First-principles data

Formula  Symmetry  Case  Functional  Remark  Result  observed
ZrTaAl4  F-43m  -  optB88-vdW  -  calculated bandgap 0.0 eV  -
intermetallic AuSn  Fm-3m  -  HSE06  -  formation enthalpy 0.0 eV/atom  AuSn (P63/mmc): formation enthalpy -30.5 kJ/mol (at 273 K, by metal solution calorimetry)
TiPdGe  F-43m  -  r2SCAN  without LO-TO splitting  highest optical phonon frequency at Γ 247 cm-1  -
ilmenite-type TiNiO3  -  under uniaxial strain of -1.5% in the [0001] direction  B3LYP  not the ground state  lowest optical-branch frequency at the BZ center (negative for an imaginary mode) 187.0 cm-1  -
barium yttrium telluride BaYTe2  R-3m  -  r2SCAN  -  calculated bandgap 0.0 eV  -
Nb3Mo4Cu  I4/mmm  -  MACE-MPA-0 (machine-learned potential)  -  c44 38.93 GPa; Poisson's ratio (Hill) 0.390; longitudinal sound speed in the polycrystalline material 5.551 km s⁻¹; aggregate shear-wave velocity VS 2.362 km s⁻¹; Debye temperature from elastic constants 312.8 K  -
ordered Ga0.625Al0.375N  R3m  -  PBEsol  -  lowest optical-branch frequency at the BZ center (negative for an imaginary mode) 63.27 cm-1; κl,avg (300 K) 108.5 W/(m·K); basal-plane (⊥ c) lattice thermal conductivity at T = 300 K 134.2 W/(m·K); phonon thermal conductivity along the c-axis at 300 K 56.95 W/(m·K); mean κ_lat of the monoisotopic crystal at T = 300 K 122.4 W/(m·K)  -
RhSn  P63/mmc  -  HISS  -  volume 19 Å3/atom  RhSn (P213): volume 16.92 Å³/atom (diffraction)
MgTe  F-43m  +2.25% shear strain between [001] and [110]  PET-OMat-S (machine-learned potential)  -  strain-induced change in total energy 0.727 meV per atom; σ_shear 0.316 GPa  -
InAsO4  Cmmm  -  SevenNet-0 (machine-learned potential)  -  arithmetic mean of the Voigt and Reuss shear moduli 73.32 GPa; Young's modulus (Voigt–Reuss–Hill average) 193.1 GPa; Poisson's ratio (Hill) 0.317; longitudinal sound speed in the polycrystalline material 6.715 km s⁻¹; aggregate shear-wave velocity VS 3.479 km s⁻¹; Debye temperature from elastic constants 512.3 K  -
ordered GaAs0.25P0.75  Amm2  -  PBEsol  -  volume 22 Å3/atom  -
ordered GaI1.5Br0.5  C2  -  HSE06+D3(BJ)  -  mh* (harmonic average over directions) 0.800 m₀; arithmetic mean of the Voigt and Reuss shear moduli 6.63 GPa; Young's modulus (Voigt–Reuss–Hill average) 16.78 GPa; max. Γ phonon freq. (computed cell) 298.6 cm-1; GaI2–GaBr2 mixing energy (C2/m endmembers as reference) 9.357 meV per atom; Poisson's ratio (Hill) 0.265  -
Y2Ga  I4/mmm  -  r2SCAN  -  formation enthalpy -0.5 eV/atom  -
rubidium vanadium chloride RbVCl6  C2/m  -  PET-OMat-S (machine-learned potential)  doubtful: it relaxed to a cell whose proportions differ from the given one's by over 8%  lowest optical-branch frequency at the BZ center (negative for an imaginary mode) 29.66 cm-1  -
praseodymium cobalt copper boride PrCoCuB2  F222  -  PBEsol  -  electronic density of states near the Fermi level (within about 0.4 eV) 1.643 states/eV per atom; near-EF spin polarization 63.83 %; max. atomic spin moment ms 1.867 Bohr magnetons  -
Mg2CdSeTe2  C222  cell parameters taken from CdMg2STe2  PBEsol  -  lowest optical-branch frequency at the BZ center (negative for an imaginary mode) -33.32 cm-1  -
strontium titanium fluoride SrTiF6  Fm-3m  -  SevenNet-0 (machine-learned potential)  -  arithmetic mean of the Voigt and Reuss shear moduli 16.81 GPa; Young's modulus (Voigt–Reuss–Hill average) 45.32 GPa; c11 123.0 GPa; c12 12.90 GPa; c44 5.36 GPa; Poisson's ratio (Hill) 0.348  -
Co2La2GeSi  P4mm  -  MACE-MPA-0 (machine-learned potential)  -  lowest optical-branch frequency at the BZ center (negative for an imaginary mode) 82.69 cm-1  -
Sn2GeSe3  Cm  -  HSE06  -  volume 26 Å3/atom  -
Al2Ga2Te3S3  Cm  -  r2SCAN+D3(BJ)  -  formation enthalpy -0.7 eV/atom  -
CaIr2SiPb  I4mm  cell parameters taken from CaIr2SiGe  PBEsol  -  electronic density of states near the Fermi level (within about 0.2 eV) 0.270 states/eV per atom  -
CdAt2  R-3m  P = 0.5 GPa  rVV10  -  volume 39 Å3/atom  -
strontium cadmium silicide SrCdSi  I-4m2  -  HSE06  -  c33 113.2 GPa; c44 27.52 GPa; Poisson's ratio (Hill) 0.260; longitudinal sound speed in the polycrystalline material 4.187 km s⁻¹; aggregate shear-wave velocity VS 2.386 km s⁻¹; Debye temperature from elastic constants 263.6 K  -
Zn5S2Se2Te  I-4m2  -  r2SCAN+D3(BJ)  -  formation enthalpy -0.8 eV/atom  -